- In4NP2Sb [P3m1]: PET-OMat-S (machine-learned potential) volume 25.8 Å³/atom
- CoPd5 [P-6m2], -0.8% biaxial strain in the (0001) plane: GGA-PBEsol strain component in the direction normal to (0001) 0.700 %
- C4H12Cl2PtS2 [P21/c], at 1.5 GPa: SCAN (remark: doubtful) average electron effective mass 1.51 m₀
- Hg7Ag2 [P-31m]: PBEsol+D3(BJ) (remark: doubtful: it includes the strain energy of another functional's geometry) E_form 0.09 eV atom⁻¹
- Pb3S2Te [C2/c]: optPBE-vdW E_form -0.57 eV atom⁻¹
- CdHg3Te4 [Pmn21], -0.75% biaxial strain in the (001) plane: r2SCAN meta-GGA strain energy 0.999 meV per atom, half-trace of the in-plane stress tensor (compression negative) -0.561 GPa
- La6O6SeS2 [P-31m]: r2SCAN-L average electron effective mass 0.94 m₀
- CrAl4 [I4/m], ferromagnetic: vdW-DF-cx (remark: doubtful: it includes the strain energy of another functional's geometry) E_form -0.04 eV atom⁻¹; vs lab value: CrAl4 (phase not stated): formation enthalpy = -16.4 kcal/mol (298 K)
- BaCaRuInO6 [F-43m]: MVS (remark: not the ground state) theoretical bandgap 1.10 eV
- Ga2Mg5Bi [I4/mmm]: PET-OMAD-S (machine-learned potential) volume 21.5 Å³/atom
- Zr2AuGa3 [R-3m], -1.2% isotropic strain within the (11-20) plane: HSE06 hybrid DFT average DOS within approximately ±0.2 eV of the Fermi level 0.318 states/eV per atom
- Ag2AlInS2Te2 [C2]: PET-MAD-S 1.6 (machine-learned potential) volume 27.2 Å³/atom
- Ga2SbPAs2 [P3m1]: r2SCAN meta-GGA average DOS within approximately ±0.4 eV of the Fermi level 0.247 states/eV per atom
- Na2AgBiS4 [I-4]: HSE06 hybrid DFT (remark: doubtful: two programs disagree under PBEsol) unit-cell parameter c 11.17 Å
- Cr2GaN [R3m], ferromagnetic: vdW-DF-C09 average DOS within approximately ±0.4 eV of the Fermi level 1.040 states/eV per atom, spin polarization near EF 5.96 %, maximum site-projected spin moment 0.200 μ_B; vs lab value: Cr2GaN (P63/mmc): ordered moment = 1.56 μB (for Cr, 6 K, neutron powder diffraction)
- Ta3Ir3Ge2Si [P-62m]: GGA-PBEsol volume 15.1 Å³/atom
- CoCu3Ni4 [P4/mmm]: SevenNet-l3i5 (machine-learned potential) volume 11.1 Å³/atom
- In2PbFeCl6 [R-3]: r2SCAN meta-GGA average DOS within approximately ±0.2 eV of the Fermi level 0.534 states/eV per atom, spin polarization near EF -100 %, maximum site-projected spin moment 3.584 μ_B
- Ni2CuAl4 [C2/m]: HSE06 hybrid DFT theoretical bandgap 0.00 eV
- LiH4PCO3 [P21/c], -1.2% uniaxial strain parallel to [010]: r2SCAN+D3(BJ) theoretical smallest direct gap 6.788 eV
- krypton [Fm-3m]: G0W0+BSE optical constant k at λ = 193 nm 0.000
- BaCuPb2 [Cmcm]: GGA-PBEsol compression modulus 45 GPa
- Ca4Ti3O10 [I4/mmm], at 10 GPa: GGA-PBEsol theoretical bandgap 1.87 eV
- PaAsSe [P4/nmm]: r2SCAN meta-GGA (remark: doubtful) minimum optical phonon frequency ω_min at the Γ point (imaginary modes negative) 59.40 cm-1